corundum-type In2O3 in R-3c / TASK / calculated max. energy gap near EF: 2.760 eV / calculated HOMO-LUMO gap: 2.760 eV; vs experiment: optical gap 3.7 eV (corundum (α))
open-framework Si (Si24), Mo_Si defect (site 3 of 3), 1/36 substitution / DFT (r2SCAN) / calculated max. energy gap near EF: 0.474 eV / calculated HOMO-LUMO gap: 0.474 eV; vs experiment: undoped Si (Cmcm): band gap 1.29 eV (powder, optical absorption edge)
Mg₂VI₆ in P1̄, triclinic, Cl_I defect (next to 3 Mg), 1/24 substitution / HSE06+D3(BJ) / calculated max. energy gap near EF: 3.683 eV / calculated HOMO-LUMO gap: 3.683 eV / total spin moment per cell: 12 μ_B / largest atomic spin magnetic moment: 2.792 μ_B
SiO₂ in Cc, monoclinic, Ag_Si defect (site 2 of 2), 1/12 substitution / r2SCAN+D3(BJ) (remark: doubtful: the cell isn't fully relaxed) / calculated max. energy gap near EF: 4.267 eV / calculated HOMO-LUMO gap: 0.700 eV; vs experiment: undoped SiO2 (phase not stated): band gap 9.0 eV (300 K)
Cd₂HgZn₃S₆ in Pm, monoclinic, Hgᵢ⁰ defect, periodic cell with 24 atoms / PBEsol+D3(BJ) (remark: doubtful) / calculated max. energy gap near EF: 0.488 eV
RbGdO2 in R-3m, S substituting for O, 1 in 14 / hybrid DFT (HSE06) / calculated max. energy gap near EF: 4.430 eV / calculated HOMO-LUMO gap: 4.430 eV / total spin moment per cell: 49 μ_B / largest atomic spin magnetic moment: 6.941 μ_B
CsLiCl2 in P4/nmm / hybrid DFT (HSE06) / calculated max. energy gap near EF: 6.503 eV / calculated HOMO-LUMO gap: 6.503 eV
Ca₂MnSe₃ in Cmcm, orthorhombic, Cu_Mn defect, 1/6 substitution / r2SCAN0 / calculated max. energy gap near EF: 2.478 eV / total spin moment per cell: 24 μ_B / largest atomic spin magnetic moment: 4.445 μ_B
Be₂BO₃F in R3̄c, rhombohedral, Se_O defect, 1/18 substitution / hybrid DFT (HSE06) / calculated max. energy gap near EF: 6.241 eV / calculated HOMO-LUMO gap: 6.241 eV
KB₂SbO₆ in R3̄, rhombohedral, Liᵢ⁰ defect, periodic cell with 40 atoms / hybrid DFT (HSE06) / calculated max. energy gap near EF: 3.029 eV / calculated HOMO-LUMO gap: 1.169 eV / total spin moment per cell: 1 μ_B / largest atomic spin magnetic moment: 0.208 μ_B
Ga8P7As in Fmm2 / revPBE0 / calculated max. energy gap near EF: 2.984 eV / calculated HOMO-LUMO gap: 2.984 eV
LiCdPSe₄ in I4̄, tetragonal / hybrid DFT (HSE06) / calculated max. energy gap near EF: 2.822 eV / calculated HOMO-LUMO gap: 2.822 eV
delafossite CuGaO₂ in R3̄m, rhombohedral / DD-RSH-CAM / calculated max. energy gap near EF: 3.089 eV / calculated HOMO-LUMO gap: 3.089 eV; vs experiment: band gap 2.55 eV (powder, optical absorption)
CoAg3C6N6 in P-31m, neutral N-on-C antisite, 32-atom cell / sX-LDA / calculated max. energy gap near EF: 3.155 eV / calculated HOMO-LUMO gap: 3.155 eV / total spin moment per cell: 1 μ_B / largest atomic spin magnetic moment: 1.038 μ_B
layered hexagonal MgMoN₂, Sr_Mg defect, 1/8 substitution / DFT (r2SCAN) / calculated max. energy gap near EF: 0.728 eV / calculated HOMO-LUMO gap: 0.728 eV
Hg₂Zn₅S₆Se in P1, triclinic, v_Hg⁰ defect (next to 4 S), periodic cell with 28 atoms / hybrid DFT (HSE06) (remark: doubtful: the run may have ended in a false, metastable or unconverged electronic or spin state) / calculated max. energy gap near EF: 2.038 eV / calculated HOMO-LUMO gap: 0.000 eV
BaZrO₃ in I4/mcm, tetragonal, Ti_Ba defect, 1/6 substitution / DFT (PBEsol) / calculated max. energy gap near EF: 2.936 eV / calculated HOMO-LUMO gap: 0.051 eV; vs experiment: undoped BaZrO3 (cubic perovskite, Pm-3m): band gap 4.74 eV (UV-visible transmittance)
Rb₃LaCl₆ in R3̄, rhombohedral, La_Rb⁰ defect (site 2 of 2), periodic cell with 30 atoms / hybrid DFT (HSE06) / calculated max. energy gap near EF: 5.663 eV / calculated HOMO-LUMO gap: 0.862 eV
Mg3Pb5S7Se in Cm, Cl substituting for S (site 7 of 7), 1 in 21 / hybrid DFT (HSE06) / calculated max. energy gap near EF: 0.223 eV / calculated HOMO-LUMO gap: 0.000 eV
ordered Ge₀.₁₂₅Si₀.₈₇₅ in Pmma, orthorhombic, Si_Ge⁰ defect, periodic cell with 32 atoms / WC / calculated max. energy gap near EF: 0.428 eV / calculated HOMO-LUMO gap: 0.428 eV
ordered In₀.₅Ga₀.₅N in Pc, monoclinic, As_N defect (site 3 of 4), 1/16 substitution / hybrid DFT (HSE06) (remark: doubtful: the cell isn't fully relaxed) / calculated max. energy gap near EF: 1.056 eV / calculated HOMO-LUMO gap: 1.056 eV; vs experiment: In0.5Ga0.5N (alloy, wurtzite, P63mc): band gap 1.75 eV (film, 295 K, optical absorption)
Na₂ScSbTe₄ in P2/m, monoclinic / DFT (PBEsol) / calculated max. energy gap near EF: 0.971 eV / calculated HOMO-LUMO gap: 0.971 eV
Cs2InCl5 in I4mm / DD-r2SCANH / calculated max. energy gap near EF: 6.989 eV / calculated HOMO-LUMO gap: 6.989 eV
Cd₇Se₅Te₂ in R3m, rhombohedral, Cd_Te⁰ defect (site 2 of 2), periodic cell with 42 atoms / CAM-B3LYP / calculated max. energy gap near EF: 2.815 eV / calculated HOMO-LUMO gap: 2.815 eV